DFT-HSE06 predicts that a substitutional Ti impurity at the Sc site (Ti_Sc) in Cu2InO4Sc [C2/m] (1 in 4) (remark: doubtful) has a calculated largest energy gap near the Fermi level of 1.511 eV.
DFT-PBEsol predicts that Se substituting for As (site 2 of 3) in Ga3AlAs3Sb [R3m] (1 in 12) (remark: doubtful) has a substitution energy E_sub of 0.15 eV.
DFT-PBEsol predicts that Cr2Rh5V [I4/mmm] has a lattice parameter a of 5.302 Å, a lattice parameter c of 7.374 Å, a ρ_calc of 10.72 g/cc, a mean nearest-neighbour distance of 2.629 Å and an average distance between Rh and its 12 nearest neighbours of 2.637 Å.
DFT-HSE06 gives the Br4Cl2HfIn2(110) surface [C2/m] (11.7 Å film) a specific surface energy of 0.01 J m⁻².
DFT-r2SCAN predicts that a neutral missing Rb atom (v_Rb) in Ca2KRbSb2 [P4mm] (24-atom cell) has a mean outward relaxation of the nearest neighbours around the defect of 0.001 Å and a displacement d_max of the most displaced host atom of 0.132 Å.
DFT-PBEsol gives a substitutional W impurity at the Mn site (W_Mn) in CoMnRuV [F-43m] (1 in 8) a substitution energy E_sub of 0.48 eV.
DFT-r2SCAN predicts that a neutral Al antisite on the Ni site (Al_Ni) (next to 3 Al, 4 Hf and 4 Ni) in Al2CuHf2Ni3 [P3m1] (32-atom cell) has a mean outward relaxation of the nearest neighbours around the defect of 0.052 Å and a displacement d_max of the most displaced host atom of 0.224 Å.
DFT-HSE06 predicts that the (11-20) surface of TaSn2 [P6222] (3.6 Å film) has an electronic density of states near the Fermi level (within about 0.2 eV) of 0.334 states/eV per atom.
DFT-r2SCAN gives BaLaO3Sr [C2/c] a formation enthalpy of -2.95 eV atom⁻¹.
WC gives EuPt2 [Fd-3m] an electronic density of states near the Fermi level (within about 0.4 eV) of 2.273 states/eV per atom, a spin polarisation of the electronic states near the Fermi level of 74.87 % and a maximum spin magnetic moment on a single atom of 6.638 Bohr magnetons. In experiments on EuPt2 (Fd-3m), the ordered moment is 7 μB (single crystal, for Eu, magnetization).
DFT-HSE06 predicts that V9Zn2Si16 [P1] (far pair) (remark: doubtful: it includes the strain energy of another functional's geometry) has a defect–defect interaction energy (negative if attractive) of 0.236 eV.
DFT-HSE06 gives the Ag2CaMg4(001) surface [P4_2/mnm] (6.8 Å film) a calculated band gap of 0.00 eV.
optB86b-vdW gives Rb substituting for Ba in BaSnO3 [Imma] (1 in 6) (remark: doubtful: it includes the strain energy of another functional's geometry) a substitution energy E_sub of 4.65 eV.
r2SCAN+rVV10 predicts that a neutral Co antisite on the Se site (Co_Se) in C2Co3O10Se2 [C2/m] (34-atom cell) has a calculated gap between the highest occupied and lowest unoccupied levels of 0.000 eV.
DFT-PBEsol gives Al2As4In3P [Imm2] a bulk elastic modulus of 64 GPa.
DFT (LDA) gives a neutral Mo vacancy in V3Mo [Fm-3m] (32-atom cell) an electronic density of states near the Fermi level (within about 0.4 eV) of 1.381 states/eV per atom.
DFT-r2SCAN predicts that Al2Ni3 [Fdd2] has a lattice parameter a of 8.430 Å, a unit-cell parameter b of 11.90 Å and a lattice parameter c of 4.601 Å.
MACE-MPA-0 (machine-learned potential) gives a substitutional Ir impurity at the Zn site (Ir_Zn) in chalcopyrite As2GeZn [I-42d] (1 in 8) a substitution energy E_sub of 0.87 eV.
MACE-MPA-0+D3(BJ) (machine-learned potential) predicts that Bi2Mg3N8Sb2Zn [P1] (remark: doubtful: it relaxed to a cell whose proportions differ from the given one's by over 8%) has a polycrystalline shear wave velocity of 2.387 km/s and an elastic Debye temperature θD of 325.1 K.
DFT-HSE06 gives the (11-20) surface of Cd2Hg3S2Te3 [R3m] (6.6 Å film) an EA of 3.96 eV.
DFT-PBEsol gives a neutral Ge antisite on the Au site (Ge_Au) (4-fold site) in Au3Ba2Ga4Ge [P-4m2] (30-atom cell) an electronic density of states near the Fermi level (within about 0.4 eV) of 0.458 states/eV per atom.
DFT-HSE06 predicts that Al substituting for Ga (8-fold site) in Y2Pt4NiGa3 [C222] (1 in 9) has an electronic density of states near the Fermi level (within about 0.4 eV) of 0.390 states/eV per atom.
r2SCAN+rVV10 predicts that a neutral missing Ru atom (v_Ru) (site 1 of 3) in CoGa4La2Ru3 [P-4m2] (30-atom cell) has an electronic density of states near the Fermi level (within about 0.4 eV) of 0.671 states/eV per atom.
HISS+SOC predicts that the Br2CuLi4N(100) surface [Immm] (9.1 Å film) (remark: doubtful: it includes the strain energy of another functional's geometry) has a specific surface energy of 0.78 J m⁻².
HISS gives the (10-10) surface of Pb2SnS2Se [P-3m1] (10.9 Å film) an EA of 3.90 eV.
DFT-HSE06 predicts that elpasolite Cs2NaBiF6 [Fm-3m] has a calculated largest energy gap near the Fermi level of 6.475 eV and a calculated gap between the highest occupied and lowest unoccupied levels of 6.475 eV.
rVV10 predicts that a 2D slab of Pt2SSe5V [Cm] (1 layer) has a magnetization M of 0.11 μ_B/atom.
DFT-HSE06 gives Mo5Nb [C2/m] an electronic density of states near the Fermi level (within about 0.2 eV) of 0.413 states/eV per atom.
DFT-PBEsol predicts that the B4Nb3(010) surface [Immm] (6.6 Å film) has a specific surface energy of 4.01 J m⁻².
DFT-r2SCAN predicts that the CrFe2V(110) surface [F-43m] (8.0 Å film) (remark: doubtful) has a magnetization M of 1.05 μ_B/atom.
vdW-DF predicts that a substitutional P impurity at the C site (P_C) (next to 6 Ta) in C5MoTa2Zr2 [Cm] (1 in 15) (remark: doubtful: it includes the strain energy of another functional's geometry) has a substitution energy E_sub of 1.33 eV.
DFT-PBEsol predicts that Ba2SrMg3O6 [C2] has an isotropic shear modulus μ (Hill approximation) of 39.82 GPa, an isotropic Young's modulus in the Voigt–Reuss–Hill (VRH) scheme of 103.6 GPa, a highest zone-center phonon frequency of the computed cell of 635.2 cm⁻¹, a mixing energy relative to BaMgO2 and SrMgO2 in the P3121 structure of 3.311 meV atom⁻¹, a Poisson's ratio (Hill) of 0.300 and a longitudinal sound speed in the polycrystalline material of 5.541 km/s.